Calculated properties

LaErS3 [P21/m] by r2SCAN shifted to the HSE06 gap → n∞ 2.56, electronic contribution to the dielectric constant 6.55, optical constant n at 589 nm 2.75, long-wavelength birefringence 0.016, birefringence value (Δn) at λ = 589 nm 0.026, lowest photon energy with direct absorption coefficient α_dir ≥ 1 μm⁻¹ 2.41 eV
chromium ferrite (Fe2CrO4) [#76] by r2SCAN+U shifted to the HSE06 gap → calculated optical absorption onset relative to Eg 1.10 eV, lowest photon energy with direct absorption coefficient α_dir ≥ 10 μm⁻¹ 3.05 eV, α at 589 nm (direct transitions only) 0.00 per μm, ideal solar cell efficiency η (thickness L = 0.5 μm, direct absorption) 3.6 %
Li2LaAcF8 [I-4] by DFT-r2SCAN → occupation n_5f per Ac atom 0.4, centre of gravity of the occupied Ac 5f states with respect to the top of the valence band -1.13 eV, occupation n_2p per F atom 5.6, centre of gravity of the occupied F 2p states with respect to the top of the valence band -0.99 eV
CsNa2CrH6 [Pnnm] by DFT-r2SCAN → magnetic moment per atom 0.00 μB per atom
Ba2Mg3In2 [C2/m] by DFT-r2SCAN → ωp 3.31 eV, Fermi-surface rms average of vF 5.38 ×10⁵ m/s, ρλ 25.8 ×10⁻¹⁶ Ω m², lowest plasma frequency ωp 2.28 eV, largest principal value of ωp 3.78 eV, ρλ product along the best axis 20.8 ×10⁻¹⁶ Ω m²
Pt2MgSc2La [#164] by DFT-r2SCAN → product of resistivity and electron mean free path along the least favourable axis 18.5 ×10⁻¹⁶ Ω m²
AuAg3F8 [#21] by DFT-r2SCAN → ωp 1.12 eV, Fermi-surface rms average of vF 1.40 ×10⁵ m/s, ρλ 76.0 ×10⁻¹⁶ Ω m², lowest plasma frequency ωp 0.43 eV, largest principal value of ωp 1.77 eV, ρλ product along the best axis 38.7 ×10⁻¹⁶ Ω m²
Ta3MnRu2 [Cmmm] by DFT-r2SCAN → Fermi-level DOS projected onto Ta 5d orbitals (per eV per Ta atom) 0.61, Fermi-level DOS projected onto Mn 3d orbitals (per eV per Mn atom) 1.13, Fermi-level DOS projected onto Ru 4d orbitals (per eV per Ru atom) 0.55
pyrochlore lutetium stannate by r2SCAN shifted to the HSE06 gap → lowest photon energy with direct absorption coefficient α_dir ≥ 10 μm⁻¹ 5.81 eV, α at 589 nm (direct transitions only) 0.00 per μm, ideal solar cell efficiency η (thickness L = 0.5 μm, direct absorption) 0.0 %
K2In2Sb2O [C2/m] by DFT-HSE06 → calculated minimum vertical gap between the valence and conduction bands 1.16 eV, calculated energy gap including spin-orbit interaction 0.98 eV, calculated Eg^dir (with SOC) 1.10 eV
CoPuO6H2 [#2] by r2SCAN+U → average volume per atom 10.5 A^3/atom
GaIn3Pd12 [#123] by DFT-r2SCAN → volume-normalized absorption cross section of a small nanosphere in water (400–700 nm) 16 μm²/μm³, volume-normalized absorption cross section of a small nanosphere in water (700–1350 nm) 4.6 μm²/μm³
Zn3Pt12Nb [#123] by DFT-r2SCAN (remark: metallic, and in good metals electrons carry most of the heat) → ratio of bulk modulus to shear modulus 2.78, longitudinal sound velocity 4.44 km s⁻¹, speed of sound (transverse waves) 2.19 km s⁻¹, Debye sound velocity vD 2.46 km s⁻¹, Debye temperature TD 297 K, κ_min 0.81 W/m-K
InTaHf2C2 [#194] by DFT-r2SCAN → R(450 nm) 47 %, R(550 nm) 55 %, R(633 nm) 54 %, R(650 nm) 54 %
pentatitanium trisilicide (Ti5Si3) [#193] by DFT-r2SCAN → second-order elastic constant C11 301 GPa, second-order elastic constant C12 116 GPa, second-order elastic constant C13 54.8 GPa, second-order elastic constant C33 285 GPa, second-order elastic constant C44 102 GPa [experimental value: C11 285 GPa (hexagonal Ti5Si3, 298 K), C12 106 GPa (single crystal, rectangular parallelepiped resonance), C13 53.4 GPa (single crystal, rectangular parallelepiped resonance), C33 268 GPa (hexagonal Ti5Si3, 298 K), C44 93 GPa (hexagonal Ti5Si3, 298 K)]
Al2MnY [#63] by DFT-r2SCAN → ε2^inter(3 eV) 11, ε2^inter(5 eV) 8.6